Crystal  Space group  Method  V/N [Å3/atom]  measured
Ni$_9$Ge  P4/mmm, tetragonal  PBEsol  10.7  -
MnTiIrO6  P-31m  r²SCAN+U  9.9  -
Hf$_3$PtC$_2$  P-3m1, trigonal  r2SCAN  14.7  -
MnFe  Pnma, orthorhombic  PBEsol  10.0  -
zinc thioaluminate  P1, triclinic  r2SCAN  23.8  ZnAl2S4 (Fd-3m): volume 17.88 Å³/atom (diffraction)
Fe$_2$Pd$_6$B  Fm-3m, cubic  r2SCAN  14.0  -
Y$_2$MnBBi  Cm, monoclinic  r²SCAN+rVV10  21.8  -
Cu$_2$ZnSi$_4$CO$_{12}$F$_2$  P-1, triclinic  r²SCAN+U+rVV10  12.1  -
Fe$_3$Ru$_3$Ag  Cm, monoclinic  r2SCAN  13.5  -
RePdP$_2$  Pmc2$_1$, orthorhombic  r²SCAN+rVV10  14.4  -
NbTc$_2$Sb  Fm-3m, cubic  r2SCAN  16.2  -
Be$_2$AlO$_2$N  R3m, rhombohedral  r2SCAN  7.4  -